DFT results

Sc2AgGa3 (Pmm2) | DFT (PBEsol) (remark: without LO-TO splitting) | highest phonon wavenumber at q = 0 (without LO–TO splitting) 249 cm-1
NiAuIn (Imma), +1% uniaxial strain along [010] | DFT (PBEsol) (remark: without LO-TO splitting) | highest phonon wavenumber at q = 0 (without LO–TO splitting) 253 cm-1
Ti3Ru (Cmcm, #63) | PET-MAD-S 1.6 (machine-learned potential) (remark: without LO-TO splitting) | highest phonon wavenumber at q = 0 (without LO–TO splitting) 294 cm-1
Sn2Zn2S3Se (P3m1) | DFT (PBEsol) (remark: without LO-TO splitting) | highest phonon wavenumber at q = 0 (without LO–TO splitting) 310 cm-1
Cd5S4Se (R3m, #160), at 2 GPa | DFT (PBEsol) (remark: without LO-TO splitting) | highest phonon wavenumber at q = 0 (without LO–TO splitting) 306 cm-1
PtPd2Si4 (R-3m, #166), at 3 GPa | DFT (r2SCAN) (remark: without LO-TO splitting) | highest phonon wavenumber at q = 0 (without LO–TO splitting) 350 cm-1
Cs4SiGeS6 (Cm) | hybrid DFT (HSE06) (remark: without LO-TO splitting) | highest phonon wavenumber at q = 0 (without LO–TO splitting) 584 cm-1
Sr2SCl2 (R-3m, #166) | PET-OMat-S+D3(BJ) (machine-learned potential) (remark: without LO-TO splitting) | highest phonon wavenumber at q = 0 (without LO–TO splitting) 234 cm-1
BaIrSiO6 (P312, #149) | DFT (r2SCAN) (remark: without LO-TO splitting) | highest phonon wavenumber at q = 0 (without LO–TO splitting) 750 cm-1
Zr4GaGeC2 (P-6m2, #187) | HSE03 (remark: without LO-TO splitting) | highest phonon wavenumber at q = 0 (without LO–TO splitting) 578 cm-1
In2GaAlP4 (P3m1, #156), at 2 GPa | GAM (remark: without LO-TO splitting) | highest phonon wavenumber at q = 0 (without LO–TO splitting) 444 cm-1
Al4N3Sb (P3m1), at 3 GPa | hybrid DFT (HSE06) (remark: without LO-TO splitting) | highest phonon wavenumber at q = 0 (without LO–TO splitting) 820 cm-1
Al4TeSeS2 (R3m, #160), at 2 GPa | r²SCAN+D3(BJ) (remark: without LO-TO splitting) | highest phonon wavenumber at q = 0 (without LO–TO splitting) 483 cm-1
Cd4SSeTe2 (P-42m, #111), +4.5% shear strain between [001] and [100] | DFT (PBEsol) (remark: without LO-TO splitting) | highest phonon wavenumber at q = 0 (without LO–TO splitting) 242 cm-1
alpha-Ti (P63/mmc), +1% uniaxial strain along [11-20] | hybrid DFT (HSE06) (remark: without LO-TO splitting) | highest phonon wavenumber at q = 0 (without LO–TO splitting) 181 cm-1
antiperovskite Ba3SnO (Pm-3m, #221) | optB88-vdW (remark: doubtful: the differences between the cells may be largely numerical noise or rounding; without LO-TO splitting) | highest phonon wavenumber at q = 0 (without LO–TO splitting) 178 cm-1
Na2PdS2 (Cmc21, #36) | SevenNet-l3i5 (machine-learned potential) (remark: without LO-TO splitting) | highest phonon wavenumber at q = 0 (without LO–TO splitting) 299 cm-1
B2PSb (R3m, #160) | DFT (PBEsol) (remark: without LO-TO splitting) | highest phonon wavenumber at q = 0 (without LO–TO splitting) 779 cm-1
alpha-V2O5 (Pmmn) | PET-MAD-S 1.6+D3(BJ) (machine-learned potential) (remark: without LO-TO splitting) | highest phonon wavenumber at q = 0 (without LO–TO splitting) 1000 cm-1 [experimental value: highest zone-centre phonon = 992 cm⁻¹ (Raman spectroscopy)]
YRh3Sn2 (P6mm, #183) | PET-OMat-S (machine-learned potential) (remark: without LO-TO splitting) | highest phonon wavenumber at q = 0 (without LO–TO splitting) 234 cm-1
RbAcS2 (P63/mmc) | r²SCAN+D4 (remark: without LO-TO splitting) | highest phonon wavenumber at q = 0 (without LO–TO splitting) 254 cm-1
Tl2BaSn2Te4 (C2/m, #12) | optB88-vdW (remark: without LO-TO splitting) | highest phonon wavenumber at q = 0 (without LO–TO splitting) 137 cm-1
AgAu5Ga2 (I4/mmm) | DFT (PBEsol) (remark: without LO-TO splitting) | highest phonon wavenumber at q = 0 (without LO–TO splitting) 174 cm-1
NaLa2TaO6 (P21/c, #14), +0.75% shear strain between [010] and [100] | DFT (r2SCAN) (remark: without LO-TO splitting) | highest phonon wavenumber at q = 0 (without LO–TO splitting) 738 cm-1
Ga3AlN4 (R3m, #160), -0.8% uniaxial strain along [11-20] | DFT (r2SCAN) (remark: without LO-TO splitting) | highest phonon wavenumber at q = 0 (without LO–TO splitting) 788 cm-1
GaAl3As2Sb2 (P3m1, #156), +1.12% shear strain between [0001] and [11-20] | DFT (PBEsol) (remark: without LO-TO splitting) | highest phonon wavenumber at q = 0 (without LO–TO splitting) 353 cm-1
La2AlGa (Amm2, #38) | DFT (r2SCAN) (remark: without LO-TO splitting) | highest phonon wavenumber at q = 0 (without LO–TO splitting) 272 cm-1
B2 PdCu, -1% biaxial strain in the (111) plane | hybrid DFT (HSE06) (remark: without LO-TO splitting) | highest phonon wavenumber at q = 0 (without LO–TO splitting) 219 cm-1
Lu3RhNi2 (P4/mmm, #123) | hybrid DFT (HSE06) (remark: without LO-TO splitting) | highest phonon wavenumber at q = 0 (without LO–TO splitting) 149 cm-1
LiFeZr2O6 (R3) | hybrid DFT (HSE06) (remark: without LO-TO splitting) | highest phonon wavenumber at q = 0 (without LO–TO splitting) 716 cm-1
ZrWCoSi2 (I-4m2, #119) | DFT (PBEsol) (remark: without LO-TO splitting) | highest phonon wavenumber at q = 0 (without LO–TO splitting) 518 cm-1
BaOsO3 (Pm-3m, #221), at 8 GPa | DFT (PBEsol) (remark: without LO-TO splitting) | highest phonon wavenumber at q = 0 (without LO–TO splitting) 664 cm-1